Benchmark for AuBrF6 (P21)

### Volume
| source | value | notes |
|---|---|---|
| experiment | 16.37 Å³/atom | diffraction |
| r2SCAN+rVV10 | 15.17 Å³/atom | calculated |